Calculated properties

HSE06 gives CaAl2Te4 (space group I422, #97) (+3% biaxial strain in (110), no Poisson relaxation) a mean electron effective mass of 0.30 m_e.

r²SCAN predicts that Sc4RhAg3 (space group P4/mmm, #123) has a density of 6.614 g/cm³, a mean distance to the nearest neighbour of 2.892 Å, a lattice constant a of 3.329 Å, a lattice constant c of 13.73 Å and a mean distance from the Rh site to its 8 nearest neighbours of 2.819 Å.

r2SCAN+SOC predicts that Ta3VMoC5 (space group Cm) (remark: doubtful: it includes the strain energy of another functional's geometry) has a formation energy of -0.5 eV/atom.

r²SCAN gives SiCoGe (space group Pnma, #62) a longest distance from Co to its first shell of neighbours of 2.523 Å.

PET-OMat-S (machine-learned potential) gives Hf8Cr (space group I4/mmm) (remark: without LO-TO splitting) a highest zone-center phonon frequency of 180 cm-1.

HSE06 predicts that Pd5Ga (space group Pmmn) has a volume of 15 Å³/atom.

PBEsol predicts that TaPd7 (space group Fm-3m, #225) has a volume of 15 Å³/atom.

r²SCAN predicts that Fe3Pd3Mn2 (space group Pmmm, #47) (remark: not the ground state) has a lattice constant a of 3.515 Å, a lattice constant b of 3.937 Å, a lattice constant c of 8.147 Å, a density of 8.788 g/cm³, a mean distance to the nearest neighbour of 2.639 Å and a shortest distance from Fe to its first shell of neighbours of 2.639 Å.

r²SCAN predicts that D019 Fe3Ge has a volume of 12 Å³/atom. In experiments on Fe3Ge (P63/mmc), the volume is 12.21 Å³/atom (diffraction).

PBEsol predicts that CoRh2Se4 (space group C2/m) has a volume of 17 Å³/atom.

HSE06 gives Pb5Ge4Si7 (space group Pm, #6) (+3.6% [010]/[001] shear strain) a calculated band gap of 0.0 eV.

r²SCAN predicts that Zr2Ti2C3 (space group C2/m, #12) has a lattice constant a of 10.86 Å, a lattice constant b of 3.258 Å, a lattice constant c of 5.481 Å, a density of 5.553 g/cm³, a mean distance to the nearest neighbour of 2.178 Å and a β of the conventional cell of 104.4 °.

PBEsol predicts that TlHgNO3Cl2 (space group P63/mmc, #194) has a formation energy of -0.7 eV/atom.

TASK gives Zn3In2Se6 (space group R3) a mean electron effective mass of 0.21 m_e.

PBEsol gives CsIO3 (space group R3m, #160) (-2.4% biaxial strain in (0001), no Poisson relaxation) (remark: doubtful: two programs disagree under PBEsol) a hole mass (harmonic mean over directions) of 0.573 m_e.

PBEsol gives A15 Nb3Ir (+2.4% biaxial strain in (111), no Poisson relaxation) a density of states within about 0.2 eV of the Fermi level of 0.689 states/eV per atom, an energy relative to the unstrained cell of 29.47 meV/atom and a mean in-plane stress, positive in tension of 11.38 GPa.

BEEF-vdW predicts that IrNi3Ag6Al2 (space group P3m1, #156) (same cell size and shape as IrNi3Cu6Al2) has a calculated band gap of 0.0 eV.

evGW0@PBEsol predicts that NaF5 (space group I41/amd, #141) (5 GPa) has a calculated band gap of 2.0 eV.

PBEsol gives In3GaBSb5 (space group R3m) (-1% uniaxial strain along [0001]) a density of states within about 0.2 eV of the Fermi level of 0.091 states/eV per atom, an energy relative to the unstrained cell of 0.870 meV/atom and a uniaxial stress, positive in tension of -0.893 GPa.

r²SCAN gives PbCd6S7 (space group R3m, #160) a formation energy of -0.7 eV/atom.

r²SCAN gives MgNiGa (space group I4mm, #107) (remark: without LO-TO splitting) a highest zone-center phonon frequency of 307 cm-1.

r2SCAN+D3(BJ) predicts that Bi3InS6 (space group R3m) (at 1.5 GPa) has a volume of 24 Å³/atom.

OFR2 predicts that WNi7 (space group Fm-3m, #225) has a density of states within about 0.2 eV of the Fermi level of 0.980 states/eV per atom, a spin polarisation near the Fermi level of -36.23 % and a largest spin moment on one atom of 0.761 μB.

SevenNet-0 (machine-learned potential) gives YbZnSbF (space group P4/nmm, #129) (remark: doubtful: it relaxed to a cell whose proportions differ from the given one's by over 8%) an elastic constant C11 of 69.35 GPa, an elastic constant C12 of 43.98 GPa, an elastic constant C13 of 46.15 GPa, an elastic constant C33 of 88.40 GPa and an elastic constant C44 of -141.5 GPa.